DFT results

r²SCAN run on paramontroseite VO2, point defect Rh_V, 1 in 8 finished: cell parameter a = 9.281 Å, b = 2.861 Å, unit cell dimension c = 4.807 Å, mean distance between the dopant and its 6 nearest neighbours = 2.005 Å, per-atom volume change ΔV/V0 = 0.814 %
r²SCAN run on AuIn2 in Fm-3m finished: cell parameter a = 6.566 Å, crystal density = 10.01 g cm⁻³, ⟨dNN⟩ = 2.843 Å, shortest interatomic distance = 2.843 Å; vs experiment: a = 6.52 Å (fluorite, 298 K), density = 10.3 g/cm³
r²SCAN run on zeta-Nb2O5, point defect Ca_Nb, 1 in 8 finished: cell parameter a = 12.98 Å, b = 4.988 Å, unit cell dimension c = 5.574 Å, mean distance between the dopant and its 6 nearest neighbours = 2.325 Å, per-atom volume change ΔV/V0 = 1.145 %
r²SCAN run on In7CuLa2 in P4mm, No. 99 finished: cell parameter a = 4.661 Å, unit cell dimension c = 11.87 Å
r²SCAN run on YPtPdIn in F-43m, Zn substituting for Pt, 1 in 8 finished: cell parameter a = 6.758 Å, mean distance between the dopant and its 8 nearest neighbours = 2.947 Å, per-atom volume change ΔV/V0 = 0.218 %
r²SCAN run on Sr3NbFe2O9 in P-3m1 finished: cell parameter a = 5.544 Å, unit cell dimension c = 6.817 Å
r²SCAN run on eldfellite (FeNaS2O8) (remark: not the ground state) finished: cell parameter a = 8.021 Å, b = 5.203 Å, unit cell dimension c = 7.080 Å; vs experiment: a = 8.02, b = 5.14, c = 7.18 Å (on the paper's own axes)
r²SCAN run on Pt3Ca4 in R-3m, No. 166 finished: cell parameter a = 4.900 Å, unit cell dimension c = 24.00 Å, crystal density = 7.441 g cm⁻³, ⟨dNN⟩ = 2.993 Å, shortest interatomic distance = 2.992 Å
r²SCAN run on rocksaline WMgN2 finished: cell parameter a = 2.913 Å, unit cell dimension c = 10.56 Å, crystal density = 10.10 g cm⁻³, ⟨dNN⟩ = 2.133 Å, average distance between W and its 6 nearest neighbours = 2.128 Å; vs experiment: a = 2.911, c = 10.586 Å (laboratory powder XRD)
r²SCAN run on Cd3Sn2SeTe4 in I4/mmm, No. 139 finished: cell parameter a = 4.361 Å, unit cell dimension c = 30.27 Å, crystal density = 6.714 g cm⁻³, ⟨dNN⟩ = 2.940 Å, average distance between Cd and its 6 nearest neighbours = 3.067 Å
r²SCAN run on Sn4SeTe3 in Cmmm finished: cell parameter a = 8.863 Å, b = 12.58 Å, unit cell dimension c = 4.445 Å
r²SCAN run on SnGe3SeTe3 in Pm, No. 6 finished: cell parameter a = 7.272 Å, b = 4.190 Å, unit cell dimension c = 7.871 Å